At the r2SCANh level, CsLu7S11 (Cmce) shows a computed minimum vertical gap between the valence and conduction bands of 2.96 eV.
According to HSE06, chalcopyrite CuFeS2 (structure from r2SCAN relaxation) has a computed bandgap energy of 1.6 eV. Experiment gives it a band gap of 0.53 eV (chalcopyrite).
At the r2SCAN level, perovskite KZnF3 (Pm-3m) shows a lattice parameter along the a axis of 4.046 Å. Experiment gives it a = 4.06 Å (E2_1 (perovskite type)).
According to r2SCAN+D4, CsTi3Bi5 (P6/mmm) has a volume of 31 A^3/atom.
According to r2SCAN0, chalcopyrite ZnSiAs2 (I-42d) has a computed bandgap energy of 2.5 eV. When it is measured, the band gap is 1.7 eV (chalcopyrite, 300 K, direct).
According to PBE+D3, CsErZnTe3 (Cmcm) has a heat of formation of -1.1 eV per atom.
At the r2SCAN level, cubic Ni2ZrSn (Fm-3m) shows a lattice parameter along the a axis of 6.264 Å. When Ni2ZrSn (Fm-3m) is measured, a = 6.266 Å (diffraction).
According to SCAN, hexagonal ScOs2 (P63/mmc) has a lattice parameter along the a axis of 5.153 Å and a unit cell dimension c of 8.430 Å. In experiments on it, a = 5.179, c = 8.484 Å (hexagonal Laves C14, MgZn2-type, 300 K, powder XRD).
At the optB86b-vdW level, HgIn2S4 thiospinel shows a lattice parameter along the a axis of 10.963 Å. When HgIn2S4 (Fd-3m) is measured, a = 10.83 Å (spinel).
At the SCAN level, monoclinic Ca4LaO(BO3)3 (Cm) shows a computed minimum vertical gap between the valence and conduction bands of 4.91 eV.
According to optB86b-vdW, α-SnSe has a heat of formation of -0.5 eV per atom. Experiment gives SnSe (Pnma) a formation enthalpy of -88.7 kJ/mol (298.15 K).
At the revPBE level, rock-salt NaF (remark: of the electrons alone, at long wavelengths) shows an index of refraction (n) of 1.35 and a birefringence δ of 0.000. In experiments on NaF (Fm-3m), the refractive index is 1.3 (transparent region).
At the LDA level, orthorhombic FeOCl (Pmmn) shows a volume of 13 A^3/atom. Measurements on it find a volume of 16.47 Å³/atom (diffraction).
According to RPBE, orthorhombic Ba4Ru3O10 (Cmce) has a C33 of 111 GPa, a C44 of 43.2 GPa and a C66 of 30.8 GPa.
At the r2SCAN0 level, B2 NiAl (Pm-3m) shows a volume of 12 A^3/atom. When it is measured, the volume is 11.96 Å³/atom (diffraction).
According to r2SCAN0, orthorhombic Ba5(BO3)3F (Pnma) has a volume of 16 A^3/atom. Experimentally, Ba5(BO3)3F (Pnma) has a volume of 16.12 Å³/atom (293 K, diffraction).
According to AM05, gamma-Sn3N4 has a C33 of 264 GPa, a C44 of 131 GPa and a C66 of 131 GPa.
According to PBEsol, barite-type PbSO4 has an optical dielectric constant of 3.83.
According to r2SCAN, α-Ta5Si3 (I4/mcm) has a unit cell dimension c of 11.864 Å. In experiments on it, c = 11.864 Å (T2, tetragonal).
According to HSEsol, orthorhombic Ba2GdInTe5 (Cmc21) has a computed minimum vertical gap between the valence and conduction bands of 1.31 eV.
According to HSE06, orthorhombic CaBi2 (Cmcm) has a heat of formation of -0.6 eV per atom.
At the PBE+D3 level, orthorhombic PrScO3 (Pnma) shows a static dielectric constant ε_0 of 26. In experiments on PrScO3 (Pnma), the static permittivity is 29 (film, along b, microwave microscopy).
At the rVV10 level, monoclinic Tl2TeI6 (P21/c) shows a lattice parameter along the a axis of 7.789 Å, a cell length b of 8.315 Å, a unit cell dimension c of 13.716 Å and a unit-cell angle β of 123.72 deg. Experimentally, it has a = 7.765, b = 8.174, c = 13.756 Å (X-ray powder diffraction, on the paper's own axes).
At the PBE0 level, K2CuNbS4 (Fddd) shows a volume of 27 A^3/atom. In the lab, it shows a volume of 26.50 Å³/atom (diffraction).